Calculations on Sr2ZrNbO6 (space group I4/m) with DFT-LDA yield a D(E) averaged from about 0.2 eV below to about 0.2 eV above E_F of 0.239 states/eV per atom.

With rev-vdW-DF2, we obtain for rock-salt HfN (space group Fm-3m) a D(E) averaged from about 0.2 eV below to about 0.2 eV above E_F of 0.304 states/eV per atom, a mean Fermi velocity ⟨v_F⟩ of 10.82 10⁵ m/s, a modulus of rigidity (Hill average) of 168.5 GPa, an aggregate Young's modulus Y (VRH) of 420.5 GPa, an elastic stiffness coefficient c11 of 613.9 GPa and an elastic stiffness coefficient c12 of 109.9 GPa. Experimentally, HfN (Fm-3m) has a shear modulus of 174 GPa (rock salt), a Young's modulus of 530 GPa (fcc), a C11 of 679 GPa (295 K, neutron scattering) and a C12 of 119 GPa (rock salt).

Calculations on tetragonal Ta3Ga2 (space group P4/mbm) with rSCAN yield a D(E) averaged from about 0.2 eV below to about 0.2 eV above E_F of 0.306 states/eV per atom.

Calculations on Cs2Ba3Sr3 (space group R3m) with r²SCAN yield a D(E) averaged from about 0.2 eV below to about 0.2 eV above E_F of 1.651 states/eV per atom.

Calculations on L12 PtNi3 (pressurized to 6 GPa) with GGA-PBE yield a D(E) averaged from about 0.2 eV below to about 0.2 eV above E_F of 1.550 states/eV per atom, a spin polarization near the Fermi level of -67.48 % and a maximum site-projected spin moment of 0.712 μB.

With GGA-PBE, we obtain for PtPdGeSi (space group Pm) a D(E) averaged from about 0.2 eV below to about 0.2 eV above E_F of 0.247 states/eV per atom.

Calculations on tetragonal SrNiSnH (space group P4/nmm) with DFT-LDA yield a D(E) averaged from about 0.2 eV below to about 0.2 eV above E_F of 0.352 states/eV per atom.

Calculations on tetragonal KWN2F (space group P4/mmm) (using the RbWN2F cell parameters) with GGA-PBE yield a D(E) averaged from about 0.2 eV below to about 0.2 eV above E_F of 0.353 states/eV per atom.

With GGA-PBE, we obtain for Hf2NbTa2C5 (space group Imm2) (+1.5% shear strain between [100] and [001]) (remark: doubtful: the k-mesh, or the interpolation on it, may be too coarse) a D(E) averaged from about 0.2 eV below to about 0.2 eV above E_F of 0.309 states/eV per atom.

With WC, we obtain for cubic WSi2 (space group Fm-3m) a D(E) averaged from about 0.2 eV below to about 0.2 eV above E_F of 0.778 states/eV per atom and an energy difference ΔE with respect to the P6222 phase of 844.7 meV per atom.

With AM05, we obtain for rhombohedral AgMg (space group R-3m) a D(E) averaged from about 0.2 eV below to about 0.2 eV above E_F of 0.307 states/eV per atom, an intraband plasma frequency ω_p (isotropic average) of 8.346 eV, a Drude plasma frequency for light polarized in the basal plane of 8.120 eV, an ω_p ∥ c of 8.780 eV, a direction-averaged ρλ of 9.161 10⁻¹⁶ Ω m² and a ρλ figure of merit for basal-plane transport of 9.228 10⁻¹⁶ Ω m².

Calculations on rutile IrO2 with vdW-DF-cx yield a D(E) averaged from about 0.2 eV below to about 0.2 eV above E_F of 0.473 states/eV per atom.

With GGA-PBE, we obtain for monoclinic NbPtS4 (space group P2/m) (pressurized to 1 GPa) a D(E) averaged from about 0.2 eV below to about 0.2 eV above E_F of 0.621 states/eV per atom.

Calculations on rhombohedral AsAlNSb (space group R3m) (using the InAlNSb cell parameters) with rSCAN yield a D(E) averaged from about 0.2 eV below to about 0.2 eV above E_F of 0.419 states/eV per atom and a mean Fermi velocity ⟨v_F⟩ of 5.954 10⁵ m/s.

With GGA-PBEsol, we obtain for orthorhombic MnInAl (space group Fmmm) (biaxially strained by -2.4% in the (010) plane, cell otherwise fixed) a D(E) averaged from about 0.2 eV below to about 0.2 eV above E_F of 0.561 states/eV per atom, a spin polarization near the Fermi level of -9.05 %, a maximum site-projected spin moment of 1.494 μB, an E_strained − E_unstrained of 11.02 meV per atom and an average in-plane stress (tensile positive) of -4.341 GPa.

Calculations on monoclinic Zr2Ni2Ge3Si (space group Pm) (+5.4% shear, axes [100] and [010]) with PW91 yield a D(E) averaged from about 0.2 eV below to about 0.2 eV above E_F of 0.321 states/eV per atom.